Q: What does PET-OMAD-S (machine-learned potential) give for trigonal Ti3Hf3C4 (No. 156) (under 12 GPa pressure)?
A: The average volume per atom is 13 Å^3/atom.

Q: What does PBE give for MnP-type PtGe ((001) plane strained biaxially by +0.5%)?
A: The average volume per atom is 17 Å^3/atom.
Experimentally, unstrained PtGe (Pnma) has a volume of 16.08 Å³/atom (diffraction).

Task: estimate the LDA result for rhombohedral Ga2InScO6 (No. 146) ((0001) plane strained biaxially by -0.5%).
Answer: average volume per atom 10 Å^3/atom

Q: What does PBE give for orthorhombic GaAlSc3N5 (No. 44)?
A: The average volume per atom is 11 Å^3/atom.

Task: estimate the GFN1-xTB (tight binding) result for β-Si3N4 (+3% [0001] uniaxial strain).
Answer: average volume per atom 12 Å^3/atom
Measurements on unstrained Si3N4 (P63/m) find a volume of 10.39 Å³/atom (200 K, diffraction).

Q: What does PBE give for Ti2CdPb (Pmmm) (-1.5% biaxial strain in the (001) plane)?
A: The average volume per atom is 20 Å^3/atom.

Q: What does PET-OMat-S (machine-learned potential) give for tetragonal BaPO3 (No. 139)?
A: The average volume per atom is 14 Å^3/atom.

Task: estimate the PBE result for K2NiF4-type MnSr2O4.
Answer: average volume per atom 13 Å^3/atom
Experimentally, it has a volume of 12.80 Å³/atom (diffraction).

Task: estimate the PBEsol result for rock salt CsCl (under 6 GPa pressure).
Answer: average volume per atom 33 Å^3/atom
In the lab, CsCl (Fm-3m) at ambient pressure shows a volume of 43.24 Å³/atom (diffraction).

Task: estimate the r2SCAN+D3(BJ) result for monoclinic MoTe2 (No. 11) (-0.5% [010] uniaxial strain).
Answer: average volume per atom 26 Å^3/atom
Experiment gives unstrained MoTe2 (P63/mmc) a volume of 24.96 Å³/atom (diffraction).

Q: What does GFN1-xTB (tight binding) give for Ge13Sn3 (Cm)?
A: The average volume per atom is 26 Å^3/atom.

Task: estimate the GFN1-xTB (tight binding) result for Mo2SSe3 (P3m1) (remark: doubtful: it relaxed to a cell whose proportions differ from the given one's by over 8%).
Answer: average volume per atom 20 Å^3/atom